Within GGA-PBEsol, wurtzite ZnO [P63mc] (+2.4% uniaxial strain along [0001]) is found to have an E$_{strained}$ − E$_{unstrained}$ of 3.141 meV per atom and a σ (uniaxial, tension positive) of 3.673 GPa.
cubic perovskite barium zirconium oxide was studied in r²SCAN, where its mean atomic volume equals 14.9 Å³/atom. When BaZrO3 (Pm-3m) is measured, the volume is 14.73 Å³/atom (diffraction).
Within LDA, Ba2TiNbS6 [P-3m1] is found to have a N(E$_{F}$) of 0.110 states/eV per atom.
Within GW (G₀W₀@PBE), cubic zirconium(IV) oxide is found to have a computed lowest direct band-gap energy E$_{dir}$ of 5.263 eV. As measured, ZrO2 (monoclinic, P21/c) has a smallest direct gap of 5.3 eV (electron energy loss spectroscopy).
HfTiSe4 [I-4m2] (at 5 GPa) was studied in GGA-PBE, where its computed band gap equals 0.00 eV.
Within GW (G₀W₀@PBE), lanthanum yttriate (LaYO$_{3}$) [P3m1, trigonal] (under biaxial strain of +2% in the (0001) plane) is found to have a computed band gap of 5.49 eV.
Within GGA-PBE, lithium metaniobate (LiNbO$_{3}$) [Pnma, orthorhombic] (remark: doubtful: it includes the strain energy of another functional's geometry) is found to have a total-energy difference E − E_Pm$\bar{3}$m of -127.6 meV per atom.
TaWRe$_{2}$P$_{4}$ [Amm2, orthorhombic] was studied in PET-OMat-S (machine-learned potential), where its mean atomic volume equals 14.7 Å³/atom.
SrFe$_{2}$SnO$_{6}$ [P4/mmm, tetragonal] (pressure: 8 GPa) was studied in GGA-PBEsol (remark: doubtful), where its mean atomic volume equals 10.4 Å³/atom.
Ta$_{3}$VN$_{4}$O$_{4}$ [Cm, monoclinic] was studied in GGA-PBEsol (remark: doubtful), where its hole effective mass m$_{h}$* harmonically averaged over directions equals 1.491 m_e.
Fe2Pt3Pd3 [P4mm] (+0.8% biaxial strain in the (001) plane) was studied in GGA-PBEsol (remark: doubtful), where its E$_{strained}$ − E$_{unstrained}$ equals 1.466 meV per atom.
Within PBE+D3(BJ), W2TiReS8 [P3m1] (+2% uniaxial strain along [11-20]) is found to have a largest single-site spin moment (m$_{max}$) of 0.317 Bohr magnetons, an E$_{strained}$ − E$_{unstrained}$ of 2.798 meV per atom and a σ (uniaxial, tension positive) of 2.818 GPa.
ZrSiC$_{2}$ [P3m1, trigonal] was studied in SevenNet-l3i5 (machine-learned potential), where its elastic modulus C$_{11}$ equals 236.0 GPa, its elastic modulus C$_{12}$ equals 91.10 GPa, its elastic modulus C$_{13}$ equals 86.13 GPa, its elastic modulus C$_{33}$ equals 297.2 GPa and its elastic modulus C$_{44}$ equals -56.86 GPa.
Within MACE-MPA-0 (machine-learned potential), Ga2AlN2Sb [P3m1] is found to have a G$_{VRH}$ of 28.92 GPa, a Young's modulus (Voigt–Reuss–Hill average) of 75.71 GPa, an elastic modulus C$_{11}$ of 163.5 GPa, an elastic modulus C$_{12}$ of 75.78 GPa, an elastic modulus C$_{13}$ of 7.18 GPa and an elastic modulus C$_{33}$ of 116.8 GPa.
zinc-blende AlP [F-43m] was studied in r²SCAN, where its mean atomic volume equals 20.5 Å³/atom.
Within LDA, Mg$_{3}$FeTe$_{4}$ [P$\bar{4}$m2, tetragonal] (under biaxial strain of +3.6% in the (110) plane) is found to have a cell length a of 4.381 Å, a lattice constant c of 12.85 Å, a theoretical density of 4.320 g/cm³, a mean nearest-neighbour distance of 2.688 Å, a d$_{min}$(Te–first shell) of 2.551 Å and a maximum first-shell Te–neighbour separation r$_{max}$ of 2.790 Å.
FeTaO$_{2}$S$_{2}$ [P2/m, monoclinic] was studied in LAK, where its magnetization M equals 0.00 μB/atom.
Within GGA-PBE, MnCo$_{3}$ [P4/mmm, tetragonal] (under biaxial strain of -1% in the (001) plane) is found to have a magnetization M of 2.12 μB/atom. As measured, unstrained Co0.75Mn0.25 (alloy, Fm-3m) has a saturation moment per atom of 0.5 μB (magnetisation).
Within GGA-PBE, polar orthorhombic hafnium(IV) oxide [Pca2$_{1}$, orthorhombic] (under biaxial strain of -1.5% in the (001) plane) is found to have an electron band mass of 2.16 m_e.
Within LDA, Li2FeTe2 [P-4m2] (remark: not the ground state) is found to have a DOS within ~0.2 eV of E$_{F}$ of 0.967 states/eV per atom, a spin polarisation of the electronic states near the Fermi level of -97.77 % and a largest single-site spin moment (m$_{max}$) of 3.153 Bohr magnetons.
Within GGA-PBEsol, a 2D sheet of plumbous oxide (PbO) (uniaxial strain of +1% parallel to the shortest primitive vector) is found to have a transverse in-plane strain ε$_{trans}$ of -0.863 %.
Within r²SCAN, delta-titanium(II) hydride ([111] axis strained uniaxially by -2.4%) is found to have a softest optical mode frequency at q = 0 (negative if unstable) of 1058 cm⁻¹.
Within MACE-MPA-0 (machine-learned potential), KLaHfZrO$_{6}$ [I$\bar{4}$, tetragonal] is found to have a softest optical mode frequency at q = 0 (negative if unstable) of -103.4 cm⁻¹.
Within PET-OMAD-S (machine-learned potential), In$_{5}$P$_{2}$As$_{3}$ [R3m, rhombohedral] is found to have a G$_{VRH}$ of 27.03 GPa, a Young's modulus (Voigt–Reuss–Hill average) of 70.04 GPa, an elastic modulus C$_{11}$ of 100.2 GPa, an elastic modulus C$_{12}$ of 39.04 GPa, an elastic modulus C$_{13}$ of 31.97 GPa and an elastic modulus C$_{33}$ of 107.0 GPa.
Within r²SCAN, ThPd [Pnma, orthorhombic] (under biaxial strain of +1% in the (001) plane) is found to have a maximum first-shell Th–neighbour separation r$_{max}$ of 3.166 Å and a relative change in the (001) interplanar spacing of -1.527 %.
Within revTPSS, Fe3Al [Pm-3m] (at 12 GPa) is found to have a magnetization M of 1.68 μB/atom. As measured, Fe3Al (Fm-3m) at ambient pressure has a saturation moment per atom of 1.3 μB.
AlGaP$_{2}$ [P3m1, trigonal] was studied in PET-MAD-S 1.6 (machine-learned potential), where its mean atomic volume equals 20.4 Å³/atom.
Na2LiCo3O6 [C2/m] was studied in PET-OMat-S (machine-learned potential), where its mean atomic volume equals 9.2 Å³/atom.
Within GGA-PBEsol, CsCuO [Cmcm, orthorhombic] (remark: doubtful) is found to have a mean atomic volume of 25.4 Å³/atom. Experiment gives it a volume of 25.60 Å³/atom (diffraction).
Within GGA-PBEsol, beryllium selenate (BeSeO$_{4}$) [I$\bar{4}$, tetragonal] (same cell size and shape as BeSO$_{4}$) is found to have an incompressibility of 42 GPa.
Within r²SCAN, SnGeSi2O8 [P3] (+2.4% biaxial strain in the (0001) plane) is found to have a mean atomic volume of 18.5 Å³/atom.
NiCu$_{2}$Al [P2/m, monoclinic] was studied in GGA-PBE, where its cell length a equals 4.227 Å, its cell length b equals 2.726 Å, its lattice constant c equals 4.363 Å, its theoretical density equals 7.283 g/cm³, its mean nearest-neighbour distance equals 2.515 Å and its β (conventional cell) equals 105.2 degrees.